DFT results

We ran LDA on Nb4VC2N3 (space group P-6m2, #187) (uniaxial strain ∥ [11-20]: -2.25%) and found that its D(E) averaged from about 0.2 eV below to about 0.2 eV above EF is 0.481 states/eV per atom. We ran revPBE on PbGe3 (space group R3m, #160) (in the SnGe3 lattice) and found that its D(E) averaged from about 0.2 eV below to about 0.2 eV above EF is 0.120 states/eV per atom. When PtCoNi2Si4 (space group Pm, #6) is calculated with GGA-PBEsol, the D(E) averaged from about 0.2 eV below to about 0.2 eV above EF is 0.287 states/eV per atom. When VTaGe2 (space group Pmm2) is calculated with GGA-PBEsol, the D(E) averaged from about 0.2 eV below to about 0.2 eV above EF is 0.523 states/eV per atom and the average vF is 4.394 10⁵ m/s. When CoIr2Si6 (space group P-3m1, #164) is calculated with r²SCAN, the D(E) averaged from about 0.2 eV below to about 0.2 eV above EF is 0.312 states/eV per atom. We ran LDA on Ag3CuCo2Sn2 (space group Amm2) and found that its D(E) averaged from about 0.2 eV below to about 0.2 eV above EF is 0.853 states/eV per atom, its spin polarization near EF is -48.87 % and its largest local magnetic moment (spin contribution) is 0.978 Bohr magnetons. When ordered Zr0.4Ti0.6N (space group R-3m, #166) (+4.5% shear deformation between [0001] and [1-100]) is calculated with GGA-PBEsol, the D(E) averaged from about 0.2 eV below to about 0.2 eV above EF is 0.364 states/eV per atom. We ran r²SCAN on V2H (space group C222) (-0.8% biaxial strain in the (100) plane) and found that its D(E) averaged from about 0.2 eV below to about 0.2 eV above EF is 0.629 states/eV per atom, its average vF is 3.486 10⁵ m/s, its energy difference ΔE with respect to the unstrained lattice is 1.354 meV per atom and its average in-plane stress (σxx + σyy)/2 (tensile > 0) is -2.908 GPa. We ran GGA-PBE on BiTe (space group Fm-3m, #225) and found that its D(E) averaged from about 0.2 eV below to about 0.2 eV above EF is 0.832 states/eV per atom. We ran GGA-PBEsol on PdNiGe2 (space group P21/m, #11) (+1.5% (001) biaxial strain) and found that its D(E) averaged from about 0.2 eV below to about 0.2 eV above EF is 0.299 states/eV per atom. We ran LDA on a sheet of Re2Te3S and found that its D(E) averaged from about 0.2 eV below to about 0.2 eV above EF is 0.236 states/eV per atom. We ran PW91 on HgInS2 (space group P63/mmc, #194) and found that its D(E) averaged from about 0.2 eV below to about 0.2 eV above EF is 0.261 states/eV per atom. When AuAlNBr (space group R3m, #160) is calculated with r2SCAN+rVV10, the D(E) averaged from about 0.2 eV below to about 0.2 eV above EF is 0.421 states/eV per atom and the average vF is 2.966 10⁵ m/s. We ran r2SCAN+rVV10 on SrCd2Ge2 (space group I4/mmm, #139) (in the SrZn2Ge2 lattice) and found that its D(E) averaged from about 0.2 eV below to about 0.2 eV above EF is 0.244 states/eV per atom. Experimentally, MnCo2Si (Fm-3m) has an ordered moment of 3.57 μB (Heusler, for Mn). We ran vdW-DF-cx on L21 MnCo2Si and found that its D(E) averaged from about 0.2 eV below to about 0.2 eV above EF is 0.305 states/eV per atom, its average vF is 5.138 10⁵ m/s, its spin polarization near EF is 96.63 % and its largest local magnetic moment (spin contribution) is 2.938 Bohr magnetons. When a sheet of NbMoSe4 (+0.8% biaxial strain in its plane) is calculated with GFN1-xTB (tight binding), the D(E) averaged from about 0.2 eV below to about 0.2 eV above EF is 0.731 states/eV per atom, the energy difference ΔE with respect to the unstrained lattice is 1.077 meV per atom and the average in-plane stress σ2D (+ tensile, − compressive) is 0.595 N/m. When Rb2PbCuBr6 (space group P4/mmm, #123) (P = 1.5 GPa) is calculated with GGA-PBE, the D(E) averaged from about 0.2 eV below to about 0.2 eV above EF is 0.286 states/eV per atom. We ran GGA-PBE on a two-dimensional (2D) nanosheet of TaSe2 (in-plane uniaxial ε = +2%, ⊥ shortest lattice translation, other dimensions kept constant) and found that its D(E) averaged from about 0.2 eV below to about 0.2 eV above EF is 0.809 states/eV per atom, its energy difference ΔE with respect to the unstrained lattice is 4.234 meV per atom and its uniaxial stress (tension positive) is 1.937 N/m. We ran GGA-PBEsol on Sc2V2NiAu (space group P4/mmm, #123) and found that its D(E) averaged from about 0.2 eV below to about 0.2 eV above EF is 1.036 states/eV per atom. Experimentally, Ti (P63/mmc) has a shear modulus of 44 GPa. Experimentally, Ti (hcp, P63/mmc) has a Poisson's ratio of 0.33. Experimentally, Ti (α, hcp, P63/mmc) has a Young's modulus of 116 GPa (annealed). When Ti (space group Fm-3m) is calculated with GGA-PBE, the D(E) averaged from about 0.2 eV below to about 0.2 eV above EF is 1.737 states/eV per atom, the average vF is 3.358 10⁵ m/s, the Voigt–Reuss–Hill shear modulus is 37.39 GPa, the Hill-averaged Young's modulus is 100.7 GPa, the ΔE vs. HCP is 57.47 meV per atom and the isotropic Poisson ratio (VRH) is 0.346. We ran GGA-PBE on Ag3Co3Sn2 (space group R-3m, #166) and found that its D(E) averaged from about 0.2 eV below to about 0.2 eV above EF is 0.759 states/eV per atom, its spin polarization near EF is -54.56 % and its largest local magnetic moment (spin contribution) is 1.672 Bohr magnetons. Measurements on unstrained Fe0.5Ni0.5 (alloy, Fm-3m) find an ordered moment of 2.6 μB (for Fe, neutron diffraction and magnetometry). We ran LDA on NiFe (space group Pmmn, #59) (+2% (001) biaxial strain) and found that its D(E) averaged from about 0.2 eV below to about 0.2 eV above EF is 0.958 states/eV per atom, its average vF is 2.711 10⁵ m/s, its spin polarization near EF is -56.15 % and its largest local magnetic moment (spin contribution) is 2.530 Bohr magnetons. When PdSi (space group Pm-3m, #221) is calculated with PW91, the D(E) averaged from about 0.2 eV below to about 0.2 eV above EF is 0.394 states/eV per atom, the average vF is 8.471 10⁵ m/s, the Voigt–Reuss–Hill shear modulus is 20.30 GPa, the Hill-averaged Young's modulus is 58.02 GPa, the E − E(P213) is 98.04 meV per atom and the isotropic Poisson ratio (VRH) is 0.429. We ran rSCAN on MnCoB8 (space group P2/m, #10) and found that its D(E) averaged from about 0.2 eV below to about 0.2 eV above EF is 0.204 states/eV per atom, its spin polarization near EF is 23.26 % and its largest local magnetic moment (spin contribution) is 0.776 Bohr magnetons.